Computed values

Calculations on a Mn-on-Ru substitution (MnRu) in TiSi2-type RuAl2 (x_Mn = 6.25%) with HSE06 hybrid DFT (remark: doubtful: a missing or small moment may come from starting with too little spin, or none) yield a calculated maximum gap around the Fermi energy of 0.598 eV and a calculated energy of the lowest unoccupied state relative to the highest occupied state of 0.000 eV. In experiments on undoped RuAl2 (Fddd), the band gap is 0.3 eV (polycrystal, 95% dense, Arrhenius fit of resistivity above 500 K). With HSE06 hybrid DFT, we obtain for As substituting for Ge (next to 4 Ge) in Ge3Si (space group Pmm2) (1 in 24) a calculated maximum gap around the Fermi energy of 0.453 eV and a calculated energy of the lowest unoccupied state relative to the highest occupied state of 0.000 eV. With DSH, we obtain for TiSn3S8 (space group P-3m1, No. 164) a calculated maximum gap around the Fermi energy of 1.662 eV and a calculated energy of the lowest unoccupied state relative to the highest occupied state of 1.662 eV. With r2SCAN meta-GGA, we obtain for a Sb-on-In substitution (Sb(In)) (site 1 of 2) in monoclinic indium orthovanadate (space group C2/m, No. 12) (1 of 4 replaced) a calculated maximum gap around the Fermi energy of 2.361 eV and a calculated energy of the lowest unoccupied state relative to the highest occupied state of 2.361 eV. Calculations on a P-on-Te substitution (PTe) in CdHgSeTe (space group Pmc2_1, No. 26) (x_P = 25%) with HSE06 hybrid DFT yield a calculated maximum gap around the Fermi energy of 0.682 eV and a calculated energy of the lowest unoccupied state relative to the highest occupied state of 0.000 eV. With r²SCAN+D3(BJ)+SOC, we obtain for an Au-on-Sb substitution (AuSb) in chalcostibite copper antimony disulphide (1 of 8 replaced) a calculated maximum gap around the Fermi energy of 0.621 eV and a calculated energy of the lowest unoccupied state relative to the highest occupied state of 0.000 eV. As measured, undoped CuSbS2 (Pnma) has a band gap of 1.5 eV (approximate). With AM05, we obtain for LiSrBO3 (space group P21/c) a calculated maximum gap around the Fermi energy of 4.564 eV and a calculated energy of the lowest unoccupied state relative to the highest occupied state of 4.564 eV. In the lab, LiSrBO3 (P21/c) shows an optical gap of 5.81 eV (powder, sol-gel phosphor host, Gd-doped samples studied, diffuse reflectance). Calculations on a Bi-on-S substitution (BiS) in chalcopyrite copper aluminium disulphide (1 of 16 replaced) with r2SCAN meta-GGA yield a calculated maximum gap around the Fermi energy of 0.865 eV and a calculated energy of the lowest unoccupied state relative to the highest occupied state of 0.131 eV. In the lab, undoped CuAlS2 (chalcopyrite, I-42d) shows a band gap of 3.49 eV.